DFT results

compound & symmetry & expt. & functional & average volume per atom [Å^3/atom] \\
\hline
α-quartz silicon(IV) oxide & - & volume 12.58 Å³/atom (diffraction) & r²SCAN & 12.6 \\
monoclinic Na$_{3}$BP$_{2}$ & No. 14 & volume 23.12 Å³/atom (diffraction) & r²SCAN & 22.8 \\
cubic ZnAl$_{5}$O$_{8}$ & No. 216 & - & GGA-PBEsol & 9.6 \\
SrIn2O4 & Pnma & volume 13.10 Å³/atom (diffraction) & r²SCAN+rVV10 & 13.2 \\
Hf2Ge & I4/mcm & - & r²SCAN & 19.2 \\
orthorhombic Sr$_{2}$CuSi$_{3}$ & No. 69 & - & r²SCAN & 22.6 \\
trigonal Sc$_{2}$Hf$_{3}$N$_{4}$ & No. 164 & - & r²SCAN & 12.8 \\
Mg4As2O9 & P-3c1 & - & HSE & 9.7 \\
rhombohedral AuSiP & No. 160 & - & rev-vdW-DF2 & 20.4 \\
tetragonal FeCo$_{5}$Al$_{4}$ & No. 123 & - & r²SCAN & 11.4 \\
Hf3Si2 & P4/mbm & - & r²SCAN & 17.9 \\
beta-dinickel diphosphate & - & Ni2P2O7 (P21/c): volume 10.71 Å³/atom (diffraction) & r²SCAN+U & 10.5 \\
tetragonal V$_{5}$Ge$_{2}$B & No. 140 & - & r²SCAN & 12.4 \\
rhombohedral CaNiPd$_{3}$O$_{8}$ & No. 166 & - & r²SCAN & 13.4 \\
tetragonal BeCN$_{2}$ & No. 119 & - & r²SCAN+rVV10 & 9.4 \\
hexagonal SmCuAl & No. 189 & - & GGA-PBEsol & 19.2 \\
orthorhombic RbZnSn$_{3}$ & No. 63 & - & r²SCAN+rVV10 & 28.6 \\
bcc cobalt metal & - & Co (Fm-3m): volume 11.17 Å³/atom (diffraction) & OFR2 & 10.7 \\
rhombohedral La$_{4}$BiSe$_{3}$ & No. 166 & - & r²SCAN & 30.5 \\
monoclinic Sc$_{5}$SiSe$_{5}$ & No. 12 & - & r²SCAN & 22.0 \\
tetragonal HgBeS$_{2}$ & No. 122 & - & r²SCAN & 19.2 \\
trigonal Sn$_{2}$Sb$_{2}$Se$_{5}$ & No. 164 & - & r²SCAN & 27.9 \\
triclinic Bi$_{6}$CoO$_{12}$ & No. 2 & - & r²SCAN & 14.9 \\
orthorhombic InAsSe & No. 36 & - & r²SCAN+rVV10 & 29.7 \\